First-principles data

With DFT (r2SCAN), we obtain for NiO (space group R-3m) (-0.75% uniaxial strain along [1-100]) (remark: doubtful) a m_e* of 1.06 m_e.

With r2SCAN+D3(BJ), we obtain for S4Se2TiZr2 (space group No. 156) (+2% uniaxial strain along [11-20]) an average volume per atom of 22.7 Å³/atom.

Calculations on Zn3SeTe2 (space group C222) with hybrid DFT (HSE06) yield a calculated electronic band gap of 1.33 eV.

Calculations on YScS (space group P4/nmm) with DFT (PBEsol) yield a K_0 of 87 GPa.

With HSEsol, we obtain for CMoN5NbW4 (space group No. 6) a D(E) averaged from about 0.4 eV below to about 0.4 eV above E_F of 0.334 states/eV per atom.

With rSCAN, we obtain for AlBa2NbO6 (space group No. 225) a hole effective mass (harmonic mean over directions) of 1.198 m_e.

With hybrid DFT (HSE06), we obtain for GaY (space group No. 63) an average volume per atom of 24.1 Å³/atom. Measurements on it find a volume of 23.79 Å³/atom (diffraction).

Calculations on Mg2NiO4 (space group Imma) with DFT (PBEsol) yield an E_form of -1.91 eV per atom.

With MACE-MPA-0 (machine-learned potential), we obtain for GaNbO6Sr2 (space group No. 87) an E_form of -2.80 eV per atom.

Calculations on AlGa4InLa2Pd2 (space group No. 25) with MACE-MPA-0 (machine-learned potential) yield a shear modulus (VRH average) of 31.11 GPa, a polycrystalline Young's modulus (Hill) of 81.63 GPa, an isotropic Poisson ratio (VRH) of 0.312, a longitudinal sound velocity v_l (polycrystalline) of 3.993 km s⁻¹, a transverse sound velocity v_t of the polycrystalline aggregate of 2.087 km s⁻¹ and a θ_D from elastic constants of 251.2 K.

Calculations on CuIr4Ni3 (space group No. 42) with BEEF-vdW yield a D(E) averaged from about 0.2 eV below to about 0.2 eV above E_F of 1.377 states/eV per atom.

With DFT (PBEsol), we obtain for Cd2PtO4 (space group Cmmm) a crystallographic density D_x of 8.110 g/cm3, an avg. NN distance r_NN of 2.114 Å, a lattice constant b of 9.289 Å, a c of 3.172 Å and a mean distance d_avg of the 6 nearest atoms from the Cd site of 2.340 Å.

With PBEsol+DMFT, we obtain for MnPd5Si (space group P4/mmm) (+1.2% biaxial strain in the (001) plane) a calculated electronic band gap of 0.00 eV.

Calculations on CeCl6Cs2 (space group No. 225) with PBEsol+SOC (remark: doubtful) yield a hole effective mass (harmonic mean over directions) of 2.204 m_e.

With MVS, we obtain for HgMg5STe5 (space group No. 25) a hole effective mass (harmonic mean over directions) of 0.646 m_e.

Calculations on MgCd5SeTe5 (space group P3m1) with DFT (LDA) yield a hole effective mass (harmonic mean over directions) of 0.185 m_e.

Calculations on Al7P2As3Sb2 (space group Cm) with OFR2 (remark: doubtful: it includes the strain energy of another functional's geometry) yield an E_form of -0.45 eV per atom.

With hybrid DFT (HSE06), we obtain for Ag2LaY3 (space group No. 123) a D(E) averaged from about 0.2 eV below to about 0.2 eV above E_F of 0.936 states/eV per atom, a shear modulus (VRH average) of 23.40 GPa, a polycrystalline Young's modulus (Hill) of 60.03 GPa, a single-crystal elastic constant C11 of 74.34 GPa, a single-crystal elastic constant C12 of 36.57 GPa and a single-crystal elastic constant C13 of 32.52 GPa.

Calculations on Ru4Ti5W (space group No. 123) (at 2 GPa) with DFT (r2SCAN) yield an average volume per atom of 14.6 Å³/atom.

With hybrid DFT (HSE06), we obtain for SiO2 (space group P21/c) a m_e* of 0.50 m_e. In the lab, SiO2 (amorphous) shows an electron mass of 0.5 m_e (film, tunnelling effective mass, thermally grown thin oxide, Fowler-Nordheim tunnelling).

Calculations on IrO6Sr3 (space group No. 225) with DFT (PBEsol) (remark: doubtful) yield an average volume per atom of 15.0 Å³/atom.

With EAM (force field), we obtain for Ni7Ta (space group No. 12) a K_0 of 195 GPa.

With MACE-MPA-0 (machine-learned potential), we obtain for Cu6Fe2GeS8 (space group No. 115) (remark: not the ground state; without LO-TO splitting) a top zone-centre optical mode of 348 cm^-1.

Calculations on TaNbZr2Ti4As4 (space group Amm2) with optB88-vdW yield a D(E) averaged from about 0.4 eV below to about 0.4 eV above E_F of 0.690 states/eV per atom.

With DFT (r2SCAN), we obtain for V2GeO6 (space group C2/m) (spins ferromagnetic) an E_form of -2.33 eV per atom.

With DFT (PBEsol), we obtain for F6Hg2Mg (space group No. 162) a K_0 of 81 GPa.

With optB88-vdW, we obtain for SnC (space group P63mc) (-1.6% uniaxial strain along [11-20]) a hole effective mass (harmonic mean over directions) of 0.260 m_e, a strain energy E_s of 3.083 meV atom⁻¹ and a σ (uniaxial, tension positive) of -3.731 GPa.

With hybrid DFT (HSE06), we obtain for Ir2Ti (space group No. 65) a D(E) averaged from about 0.2 eV below to about 0.2 eV above E_F of 0.432 states/eV per atom, a shear modulus (VRH average) of 152.2 GPa, a polycrystalline Young's modulus (Hill) of 390.9 GPa, an isotropic Poisson ratio (VRH) of 0.284, a longitudinal sound velocity v_l (polycrystalline) of 5.498 km s⁻¹ and a transverse sound velocity v_t of the polycrystalline aggregate of 3.021 km s⁻¹.

With vdW-DF, we obtain for Pd3Al (space group I4/mmm) an E_form of -0.59 eV per atom.

Calculations on A-site-ordered perovskite Cu3O12Sn4Sr with revTPSS yield a largest local spin magnetic moment μ_spin of 0.619 Bohr magnetons.

Calculations on γ-CMo (+1.5% biaxial strain in the (0001) plane, other dimensions held) with HISS yield a calculated electronic band gap of 0.00 eV. When unstrained CMo (phase not stated) is measured, the band gap is 0 eV (a metal, no gap).

With PET-OMat-S (machine-learned potential), we obtain for CdIn4La4Mg4Zn3 (space group No. 215) a K_0 of 50 GPa.